Calculated properties

MgMnSTe (space group P4/mmm) by DFT-PBEsol (remark: not the ground state) -> net magnetic moment μ 1.13 μB per atom
barium difluoride (space group P4/nmm), -1.5% uniaxial strain along [110] by PET-OMat-S (machine-learned potential) -> mean atomic volume 19.0 Å³/atom [expt.: unstrained BaF2 (Fm-3m): volume = 19.86 Å³/atom (diffraction)]
BaSr2ZnTe4 (space group P2/m) by DFT-PBEsol -> ⟨d_NN⟩ (Zn site, 6-fold coordination) 3.122 Å
Zr5Se8Te2 (space group P3m1) by DFT-HSE06 -> theoretical energy band gap 0.00 eV
PuSb (space group Fm-3m), +2.25% biaxial strain in the (001) plane by SevenNet-0 (machine-learned potential) -> E(ε) − E(0) 12.52 meV/atom, mean in-plane stress (negative in compression) 2.970 GPa
V3S4Se2 (space group P3m1) by PBEsol+DMFT -> largest local d moment surviving at long times in the paramagnet 0.589 μ_B, instantaneous d-shell moment (maximum over sites) 1.877 μ_B, quasiparticle mass renormalization 1.649
SnNb2O6 (space group C2/c) by DFT-PBEsol -> theoretical energy band gap 1.72 eV [expt.: band gap = 2.4 eV]
Ge3STe2 (space group Cm) by DFT-PBEsol -> K_0 44 GPa
HgGaAlSe3Te (space group P1) by SevenNet-l3i5 (machine-learned potential) -> G_VRH 14.70 GPa, Hill Young's modulus E_H 37.63 GPa, Poisson's ratio ν_H in the Hill approximation 0.280, longitudinal wave velocity of the polycrystalline aggregate 2.974 km s⁻¹, transverse elastic wave velocity in the polycrystal 1.644 km s⁻¹, Debye temperature derived from elastic moduli 177.8 K
OsIn3 (space group P42/mnm) by PET-OMAD-S (machine-learned potential) (remark: without LO-TO splitting) -> top zone-centre optical mode 232 1/cm
InGa2Se3 (space group C2/m) by r²SCAN+D3(BJ) -> harmonic mean of the directional hole effective masses 0.901 m₀
FePt2Ni (space group P4/mmm), -0.75% biaxial strain in the (001) plane by DFT (LDA) -> net magnetic moment μ 1.14 μB per atom
Pr2Hf2O5S2 (space group I4/mmm) by mBEEF -> net magnetic moment μ 0.36 μB per atom
NbPt3S4Se4 (space group P-6m2) by DFT (LDA) -> average DOS within approximately ±0.4 eV of the Fermi level 0.599 states/eV per atom
Ga3PAsSb (space group P3m1), P3m1 order with 25% unlike pairs by DFT-r2SCAN -> mean atomic volume 23.9 Å³/atom
Rb2SnPbAsBi (space group Cm) by DFT-HSE06 -> configurational energy relative to the ordered P3m1 structure containing 0% unlike pairs 2.380 meV/atom